{"compound": "3R-MoS2", "space_group": "R3m", "system": "Se substituting for Mo, 1 in 12", "method": "rVV10", "substitution energy [eV]": 5.63}
{"compound": "Sc₂RuNi", "space_group": "P4/mmm", "method": "GGA-PBEsol", "remark": "doubtful", "mean Fermi velocity [10⁵ m/s]": 3.862}
{"compound": "BaCaCo₂O₅", "space_group": "P4/mmm", "method": "GGA-PBEsol", "remark": "doubtful", "volume [Å³/atom]": 11.6}
{"compound": "SrAuZnSi₂", "space_group": "I4̄m2", "method": "SevenNet-l3i5 (machine-learned potential)", "elastic constant C44 [GPa]": 28.41, "Poisson's ratio (Hill average)": 0.360, "longitudinal speed of sound in a polycrystal [km/s]": 3.904, "transverse speed of sound in a polycrystal [km/s]": 1.825, "elastic Debye temperature [K]": 226.9}
{"compound": "BaSrPdAg", "space_group": "F4̄3m", "system": "neutral vacancy on the silver sublattice, 32-atom supercell", "method": "DFT-LDA", "density of states within about 0.4 eV of the Fermi level [states/eV per atom]": 0.561}
{"compound": "WMn₂Si", "space_group": "P4/mmm", "system": "aluminum substituting for silicon, 1 of 8 replaced", "method": "SCAN+rVV10", "remark": "doubtful", "net spin moment of the cell [μB]": 0.964}
{"compound": "Fe₇CoB₄", "space_group": "Amm2", "system": "copper substituting for iron (site 2 of 5), 1 of 21 replaced", "method": "r²SCAN", "lattice constant a [Å]": 7.188, "lattice constant b [Å]": 4.211, "lattice constant c [Å]": 7.186, "mean distance from the doped site to its 15 nearest neighbours [Å]": 2.508, "change in volume per atom [%]": -0.095}
{"compound": "BaBF₅", "space_group": "Amm2", "method": "G0W0+BSE", "binding energy of the lowest direct exciton [eV]": 1.598, "energy of the lowest bright exciton [eV]": 9.648, "refractive index at 589 nm with excitons": 1.447}
{"compound": "Ag₂SiSeTe₂", "space_group": "Cmc2₁", "system": "(010) face, slab thickness = 7.4 Å", "method": "HISS", "remark": "doubtful: it includes the strain energy of another functional's geometry", "surface energy [J/m2]": 0.17}
{"compound": "Ce₄S₅O₃", "space_group": "P4̄3m", "method": "r²SCAN", "remark": "doubtful: the cell and its end members may not have kept one structure", "energy of mixing from CeO2 and CeS2 in the Fm-3m structure [meV/atom]": 390.3}
{"compound": "In₂BP₂As", "space_group": "Cm", "method": "r²SCAN", "volume [Å³/atom]": 21.0}
{"compound": "YbMn₂Ge₂", "space_group": "I4/mmm", "method": "GGA-PBEsol", "net magnetic moment [μB/atom]": 0.80}
{"compound": "Ti₄Ni₂P₃", "space_group": "Amm2", "system": "neutral vacancy on the titanium sublattice (site 2 of 3), 36-atom supercell", "method": "r²SCAN+rVV10", "density of states within about 0.4 eV of the Fermi level [states/eV per atom]": 0.603}
{"compound": "La₂Sb", "space_group": "P4/nmm", "system": "(100) face, slab thickness = 9.2 Å", "method": "HSE", "calculated band gap [eV]": 0.00, "experiment": "bulk La2Sb (I4/mmm): band gap = 0 eV (a metal, no gap)"}
{"compound": "Zn₂Au₁₀Ga₉Sb₉", "space_group": "P31m", "system": "near configuration", "method": "r²SCAN", "lattice constant a [Å]": 7.589, "lattice constant c [Å]": 13.20, "shortest distance between the two Zn atoms [Å]": 2.720}
{"compound": "HfMoO₄", "space_group": "I4₁/amd", "method": "GGA-PBEsol", "mean electron effective mass [m_e]": 0.87}